{"compound": "Nb6SnBi", "space_group": "Pm-3", "method": "HSE06", "heat of formation [eV per atom]": -0.20}
{"compound": "AgBr", "space_group": "P42/mnm", "method": "PBEsol", "highest zone-center phonon frequency of the computed cell [1/cm]": 154.6}
{"compound": "InTaSe4", "space_group": "P2/c", "method": "HSEsol", "calculated energy gap [eV]": 0.00}
{"compound": "Sr3AlIn2", "space_group": "P4/mmm", "method": "PET-OMat-S (machine-learned potential)", "mean atomic volume [Å³/atom]": 32.8}
{"compound": "fluorite-type PtSn2", "method": "rMS-RPBEl", "mean atomic volume [Å³/atom]": 22.5, "experiment": "volume 22.19 Å³/atom (diffraction)"}
{"compound": "stannite Cu2ZnSiTe4", "space_group": "I-42m", "system": "uniaxial strain ∥ [110]: +0.75%", "method": "LDA", "remark": "doubtful: the gap is so narrow that the bands may be crossed or inverted", "calculated energy gap [eV]": 0.09, "experiment": "unstrained Cu2ZnSiTe4 (tetragonal, I-42m): band gap 1.47 eV"}
{"compound": "ZrTaMo2", "space_group": "Fm-3m", "method": "SCAN+rVV10", "heat of formation [eV per atom]": -0.04}
{"compound": "Pd5ZnAs", "space_group": "P4/mmm", "system": "in the Pd5ZnP lattice", "method": "PET-OMat-S (machine-learned potential)", "remark": "without LO-TO splitting", "highest-frequency Γ mode without LO–TO splitting [1/cm]": 258}